First-principles data

C14 TiMn₂
functional: LAK
remark: doubtful: it includes the strain energy of another functional's geometry
E_form: 0.41 eV atom⁻¹
expt.: formation enthalpy -87 kJ/mol (give or take 0.023, at 298 K, by drop calorimetry)

Cr1 N3 Ti1 V1 in P3m1, trigonal
functional: PBE
remark: doubtful
E_form: -0.98 eV atom⁻¹

AgAlO2 in P4/mmm
functional: MACE-MPA-0 (machine-learned potential)
remark: doubtful: it includes the strain energy of another functional's geometry
E_form: -1.49 eV atom⁻¹

C1 In1 Mn3 in Pm3̄m, cubic
functional: revPBE
remark: doubtful
E_form: -0.02 eV atom⁻¹